{"formula": "tetragonal Gd2ScO4Cl", "sg": "I4mm", "xc": "DFT-r2SCAN", "magnetic moment per atom [μB/atom]": 0.00}
{"formula": "Ba impurity in a 4 nm Ga23In13N36 layer", "xc": "HSE06 multiphonon and radiative capture coefficients in Shockley-Read-Hall statistics", "log10 of the Shockley–Read–Hall lifetime [s]": -8.53}
{"formula": "Cu: the Cu(111) surface with 1 O and 1 Si added, structure c40bd5", "xc": "PBEsol", "ΔE vs. initial structure [eV]": -0.02}
{"formula": "cubic NbFeSb (niobium iron antimonide)", "sg": "F-43m", "xc": "DFT-HSE06", "calculated smallest valence-to-conduction band separation at the same k-point [eV]": 2.13}
{"formula": "HfO2: the (−111) surface of monoclinic HfO2 with 2 F and 2 H added, and 1 O removed, structure 0ba8e0", "xc": "PBEsol", "ΔE vs. initial structure [eV]": -2.00}
{"formula": "TlSc2PS2", "sg": "P-3m1", "xc": "rev-vdW-DF2", "calculated density [g/cc]": 5.03, "decomposition energy ΔEd (compound minus competing phases) [meV/atom]": 11}
{"formula": "orthorhombic GeS (germanium(II) sulfide)", "sg": "Pca2_1", "xc": "DFT-HSE06", "calculated smallest valence-to-conduction band separation at the same k-point [eV]": 1.34, "observed": "GeS (Pnma): smallest direct gap 1.59 eV (single crystal, 295 K, photoreflectance)"}
{"formula": "orthorhombic SrRh2B2 (strontium rhodium boride)", "sg": "Fddd", "xc": "DFT-r2SCAN", "calculated density [g/cc]": 6.93, "decomposition energy ΔEd (compound minus competing phases) [meV/atom]": -40, "energy of cohesion [eV/atom]": 5.64, "DOS at the Fermi level [per eV per atom]": 0.18}